First-principles data

cubic CuCo₇ (No. 225) | BEEF-vdW | volume: 11.2 Å³ per atom
Ta2Co2AlP (I-42d) | GGA-PBEsol | volume: 14.7 Å³ per atom
trigonal MoNbSe₄ (No. 164) | rev-vdW-DF2 | volume: 21.2 Å³ per atom
orthorhombic SnAlLiSc (No. 47) | SevenNet-l3i5 (machine-learned potential) (remark: doubtful: it relaxed to a cell whose proportions differ from the given one's by over 8%) | volume: 19.6 Å³ per atom
rhombohedral Zr₄N₃ (No. 160), (0001) biaxial strain, ε = -1.6% | LDA | volume: 12.9 Å³ per atom
tetragonal Al₂SSe₂ (No. 109), uniaxial [110] strain of -3.6% | r²SCAN | volume: 27.1 Å³ per atom
tetragonal GaInAg₂Pt₄ (No. 123), (001) biaxial strain, ε = +1% | PET-MAD-S 1.6 (machine-learned potential) | volume: 16.3 Å³ per atom
hexagonal GaZnAg₆ (No. 187), at a pressure of 3 GPa | r²SCAN | volume: 16.2 Å³ per atom
Ca2P2O7 (C2/m) | GGA-PBEsol | volume: 13.0 Å³ per atom; vs expt.: Ca2P2O7 (P41): volume = 12.27 Å³/atom (diffraction)
monoclinic ZnHg₅S₂Te₄ (No. 8) | PET-OMat-S (machine-learned potential) | volume: 32.1 Å³ per atom
tetragonal USb₂ (No. 129) | GGA-PBEsol | volume: 25.7 Å³ per atom; vs expt.: volume = 26.59 Å³/atom (diffraction)
monoclinic Sn₃Pb₂CdTe₅Se (No. 8) | PET-MAD-S 1.6 (machine-learned potential) | volume: 32.3 Å³ per atom
B2 TiRh | SevenNet-l3i5 (machine-learned potential) | volume: 15.1 Å³ per atom; vs expt.: TiRh (P4/mmm): volume = 14.60 Å³/atom (diffraction)
Pd2BiTe (P-6m2) | GGA-PBEsol | volume: 21.6 Å³ per atom
orthorhombic Ga₃N₂P (No. 36) | GGA-PBEsol | volume: 13.8 Å³ per atom
rhombohedral VB₃ (No. 166), uniaxial [11̄00] strain of +1.6% | GGA-PBEsol | volume: 7.8 Å³ per atom